Compound & Symmetry & Case & Functional & Remark & Result & experiment \\
\hline
BeZnGe2As4 & I-4 & +1% uniaxial strain along [110] & MN12-SX & - & calculated E_g^dir 1.180 eV & - \\
rhombohedral perovskite KNbO3 & - & - & DFT-r2SCAN & - & volume 13.0 Å³ per atom & KNbO3 (P4mm): volume 12.98 Å³/atom (diffraction) \\
LaBi2O4Br & P4/mmm & under uniaxial strain of -0.8% in the [100] direction & DFT-r2SCAN & - & static k value 31.6 & - \\
RbCaH2F & P4/mmm & under uniaxial strain of +1.6% in the [100] direction & r²SCAN+D4 & - & lowest zone-center optical phonon frequency (negative if imaginary) 68.63 cm⁻¹; average ε_∞ 2.642; isotropically averaged refractive index n(λ → ∞) 1.625 & - \\
Ti2CSi & Imm2 & - & DFT-PBEsol & - & G_VRH 93.35 GPa; isotropic Young's modulus in the Voigt–Reuss–Hill (VRH) scheme 241.1 GPa; Poisson's ratio ν_H in the Hill approximation 0.291; aggregate compressional wave velocity V_P 8.213 km s⁻¹; transverse sound velocity v_t of the polycrystalline aggregate 4.457 km s⁻¹; Debye temperature from elastic constants 646.7 K & - \\
CaGeP2 & I-42d & - & DFT-PBEsol & without LO-TO splitting & highest phonon wavenumber at q = 0 (without LO–TO splitting) 398 cm⁻¹ & - \\
BaMg2SeS2 & Immm & - & DFT-HSE06 & - & calculated electronic band gap 2.73 eV & - \\
wolframite-type MgWO4 & P2/c & +2% biaxial strain in the (001) plane & DFT-r2SCAN & - & volume 11.2 Å³ per atom & unstrained MgWO4 (P2/c): volume 11.00 Å³/atom (diffraction) \\
hcp Ir & P63/mmc & +3.6% biaxial strain in the (11-20) plane, other dimensions held & OFR2 & - & calculated electronic band gap 0.00 eV & unstrained Ir (Fm-3m): band gap 0 eV (a metal, no gap) \\
ScCoC2 & Amm2 & - & PET-OMAD-S (machine-learned potential) & without LO-TO splitting & highest phonon wavenumber at q = 0 (without LO–TO splitting) 1346 cm⁻¹ & - \\
Mg2CdZn2S5 & I-4m2 & - & DFT-PBEsol & - & static k value 8.2 & - \\
RbLiCdF6 & P312 & - & DFT-PBEsol & doubtful: a missing or small moment may come from starting with too little spin, or none & lowest zone-center optical phonon frequency (negative if imaginary) 64.79 cm⁻¹ & - \\